Computed values

CdSn5Se6 (space group Cmm2, no. 35)
functional: r2SCAN
mean atomic volume: 29 A^3/atom

La2PdNiGa4 (space group Amm2, no. 38), +1% uniaxial strain along [010]
functional: revPBE
mean atomic volume: 22 A^3/atom

SnSi3C4 (space group P3m1), -1.5% biaxial strain in the (0001) plane
functional: PBEsol
calculated bandgap: 0.8 eV

LaFeO3 (space group R3m)
functional: vdW-DF-C09
net magnetic moment μ: 0.0 Bohr magnetons per atom
measured: LaFeO3 (orthorhombic perovskite, Pnma): saturation moment per atom 0.0088 μB (single crystal, in a saturating field, weak ferromagnetic moment of canted antiferromagnet, bulk)

L10 NiFe (space group P4/mmm, no. 123)
functional: PBE
net magnetic moment μ: 1.6 Bohr magnetons per atom
measured: Fe0.5Ni0.5 (alloy, Fm-3m): saturation moment per atom 1.65 μB (magnetisation)

TiNbN2 (space group P321, no. 150)
functional: MACE-MPA-0 (machine-learned potential)
E_form: -1.2 eV per atom

YScInN3 (space group Cm, no. 8), +4.5% shear strain between [001] and [010]
functional: PBEsol
hole effective mass (harmonic mean over directions): 0.452 m0
strain energy E_s: 9.350 meV/atom
shearing stress (τ): 5.212 GPa

Cs3BiCl6 (space group Fm-3m, no. 225)
functional: r2SCAN
lattice parameter a: 11.86 Å
D_calc: 3.265 g/cm^3
average nearest-neighbor distance: 3.054 Å
measured: Cs3BiCl6 (C2/c): density 3.64 g/cm³ (298 K)

LaPtGe (space group I41md)
functional: PBEsol
remark: doubtful: it includes the strain energy of another functional's geometry
E_form: -1.0 eV per atom

Sn3MgO4, sheet, +1.5% biaxial strain in its plane
functional: HSE06
remark: doubtful
ionisation energy: 5.3 eV

CaMn2Sb2 (space group P-3m1, no. 164), -2.4% biaxial strain in the (0001) plane
functional: PBEsol
perpendicular strain ε_⊥ along the (0001) normal: 2.250 %

Zn6S2Se3Te (space group P3m1, no. 156)
functional: LDA
lowest zone-centre optic mode frequency (negative when imaginary): 31.21 1/cm

MnFePd6 (space group Fm-3m, no. 225)
functional: PW91
DOS near E_F (about ±0.2 eV): 0.866 states/eV per atom
degree of spin polarisation around E_F: -25.39 %
largest local magnetic moment (spin contribution): 3.851 μ_B

MoVSe4 (space group Pc, no. 7), on the lattice of ZrVSe4
functional: SCAN
net magnetic moment μ: 0.5 Bohr magnetons per atom

InAl5N6 (space group Cm), +2.4% biaxial strain in the (100) plane
functional: r2SCAN
distance from In to its farthest first-shell neighbor: 2.143 Å
perpendicular strain ε_⊥ along the (100) normal: -1.756 %

SrO2 (space group Cmmm, no. 65), at 4 GPa
functional: HSE06
calculated bandgap: 4.5 eV